{"compound": "Mo4Cr3WMn4Al4", "space_group": "P-43m", "method": "PBEsol", "density of states within about 0.4 eV of the Fermi level [states/eV per atom]": 0.810, "spin polarisation near the Fermi level [%]": -43.12, "largest spin moment on one atom [μB]": 1.299}
{"compound": "Ga2AlN2Sb", "space_group": "P6_3mc", "system": "under 1.5 GPa", "method": "EV93", "remark": "doubtful", "density of states within about 0.4 eV of the Fermi level [states/eV per atom]": 0.196}
{"compound": "NiPdAuZn3", "space_group": "I4/mmm", "system": "(110)-plane biaxial strain: +1.5%", "method": "r2SCAN+rVV10", "density of states within about 0.4 eV of the Fermi level [states/eV per atom]": 0.298, "energy relative to the unstrained cell [meV/atom]": 3.717, "mean in-plane stress, positive in tension [GPa]": 3.212}
{"compound": "Ti4CoAu8Al3", "space_group": "P4/mmm", "system": "under 8 GPa", "method": "r²SCAN", "density of states within about 0.4 eV of the Fermi level [states/eV per atom]": 0.576, "spin polarisation near the Fermi level [%]": -2.04, "largest spin moment on one atom [μB]": 1.981}
{"compound": "C20H12N4NiS8", "space_group": "P-1", "system": "under 3 GPa", "method": "rVV10", "density of states within about 0.4 eV of the Fermi level [states/eV per atom]": 0.101, "spin polarisation near the Fermi level [%]": -3.43, "largest spin moment on one atom [μB]": 0.180}
{"compound": "rocksalt NiO", "method": "rev-vdW-DF2", "remark": "doubtful", "density of states within about 0.4 eV of the Fermi level [states/eV per atom]": 0.784, "largest spin moment on one atom [μB]": 1.226, "experimental value": "ordered moment = 2.2 μB (for Ni, 300 K, magnetic X-ray scattering)"}
{"compound": "beta-Co", "system": "↑↑↓↓", "method": "WC", "density of states within about 0.4 eV of the Fermi level [states/eV per atom]": 2.330, "largest spin moment on one atom [μB]": 0.000, "energy relative to the parallel start [meV per Co atom]": 139.3, "experimental value": "Co (cubic close-packed (fcc), nanocrystalline, Fm-3m): ordered moment = 1.8 μB (film, 21.6 nm, for Co, 300 K, SQUID magnetometry)"}
{"compound": "BaCaCuZn4Ge3", "space_group": "P-4m2", "system": "(001)-plane biaxial strain: +3%", "method": "HSE06", "density of states within about 0.4 eV of the Fermi level [states/eV per atom]": 0.283, "energy relative to the unstrained cell [meV/atom]": 8.043, "mean in-plane stress, positive in tension [GPa]": 1.978}
{"compound": "Nb2Co2GeSi", "space_group": "Pmc2_1", "system": "under 16 GPa", "method": "vdW-DF-C09", "density of states within about 0.4 eV of the Fermi level [states/eV per atom]": 0.527}
{"compound": "MgScTi4Co6", "space_group": "I4/mmm", "method": "MS0", "density of states within about 0.4 eV of the Fermi level [states/eV per atom]": 0.394, "spin polarisation near the Fermi level [%]": 52.76, "largest spin moment on one atom [μB]": 1.183}
{"compound": "Ba3LaTa4Ir4", "space_group": "I4mm", "method": "PBEsol", "density of states within about 0.4 eV of the Fermi level [states/eV per atom]": 0.902}
{"compound": "Al7P2As3Bi2", "space_group": "R3m", "system": "biaxially strained by +1.6% in the (0001) plane, cell otherwise fixed", "method": "PBEsol", "density of states within about 0.4 eV of the Fermi level [states/eV per atom]": 0.086, "energy relative to the unstrained cell [meV/atom]": 5.509, "mean in-plane stress, positive in tension [GPa]": 2.224}
{"compound": "Cu5InF8", "space_group": "R-3m", "method": "PBEsol", "density of states within about 0.4 eV of the Fermi level [states/eV per atom]": 0.980}
{"compound": "Co6NiSn2Si2", "space_group": "P3m1", "system": "on the lattice of Co6NiGe2Si2", "method": "HSE06", "density of states within about 0.4 eV of the Fermi level [states/eV per atom]": 0.286, "spin polarisation near the Fermi level [%]": -13.36, "largest spin moment on one atom [μB]": 1.817}
{"compound": "W4CoRhAl6", "space_group": "P-3m1", "method": "MVS", "density of states within about 0.4 eV of the Fermi level [states/eV per atom]": 0.401}
{"compound": "La4CuO7", "space_group": "C2/m", "system": "+0.8% uniaxial deformation along [100]", "method": "PBEsol", "density of states within about 0.4 eV of the Fermi level [states/eV per atom]": 0.064, "energy relative to the unstrained cell [meV/atom]": 0.376, "uniaxial stress, positive in tension [GPa]": 1.074}
{"compound": "HfTiVN4", "space_group": "Cmc2_1", "method": "PBEsol", "density of states within about 0.4 eV of the Fermi level [states/eV per atom]": 0.311}
{"compound": "Ge6Si5C5", "space_group": "Cm", "system": "under 6 GPa", "method": "OFR2", "density of states within about 0.4 eV of the Fermi level [states/eV per atom]": 0.214}
{"compound": "PdNi7Ge4", "space_group": "P-3m1", "method": "PBEsol", "density of states within about 0.4 eV of the Fermi level [states/eV per atom]": 0.540}
{"compound": "LiAgCu4Ga2S8", "space_group": "Amm2", "method": "r2SCAN-L", "density of states within about 0.4 eV of the Fermi level [states/eV per atom]": 0.672}
{"compound": "Hf6NO", "space_group": "P-3", "system": "+1% biaxial strain in the (0001) plane", "method": "HSE06", "density of states within about 0.4 eV of the Fermi level [states/eV per atom]": 0.361}
{"compound": "Zn4Sn2SeTe5", "space_group": "P3m1", "method": "r²SCAN", "density of states within about 0.4 eV of the Fermi level [states/eV per atom]": 0.203}
{"compound": "Y4CoCuPd", "space_group": "P2/m", "method": "HSE06", "density of states within about 0.4 eV of the Fermi level [states/eV per atom]": 0.577}
{"compound": "Re2Pt2Se5Te3", "space_group": "P3m1", "method": "r2SCAN+rVV10", "density of states within about 0.4 eV of the Fermi level [states/eV per atom]": 0.378, "spin polarisation near the Fermi level [%]": -3.34}
{"compound": "NbRu4Al3", "space_group": "I4_1/amd", "method": "r²SCAN", "density of states within about 0.4 eV of the Fermi level [states/eV per atom]": 0.525, "energy relative to the P4/mmm order [meV/atom]": 4.831}
{"compound": "C4H2N2Se4", "space_group": "P2_1/c", "system": "under 4.5 GPa", "method": "LDA", "density of states within about 0.4 eV of the Fermi level [states/eV per atom]": 0.252}
{"compound": "CoIrF6", "space_group": "P3", "method": "PBEsol", "remark": "doubtful", "density of states within about 0.4 eV of the Fermi level [states/eV per atom]": 0.615, "energy relative to the R-3 order [meV/atom]": 23.54}
{"compound": "ZrHfN2", "space_group": "P3m1", "method": "PBEsol", "density of states within about 0.4 eV of the Fermi level [states/eV per atom]": 0.294}
{"compound": "Ti3Se5", "space_group": "C2/c", "method": "WC", "remark": "doubtful: the average over energy may be far from the value at the Fermi level itself, and can even change the other way", "density of states within about 0.4 eV of the Fermi level [states/eV per atom]": 0.664}
{"compound": "Sn2As2Se5", "space_group": "P-3m1", "system": "P-3m1 order with 0% unlike pairs", "method": "rev-vdW-DF2", "density of states within about 0.4 eV of the Fermi level [states/eV per atom]": 0.411, "energy relative to the P-3m1 order with 29% unlike pairs [meV/atom]": 36.88}
{"compound": "Ba6Zn2GaIn3", "space_group": "Immm", "method": "PBEsol", "density of states within about 0.4 eV of the Fermi level [states/eV per atom]": 0.743}
{"compound": "Mo3IrPtAl3", "space_group": "P3", "system": "ordered P3 structure with 50% unlike-atom pairs", "method": "r2SCAN+rVV10", "density of states within about 0.4 eV of the Fermi level [states/eV per atom]": 0.755, "energy relative to the R3 order [meV/atom]": -3.942}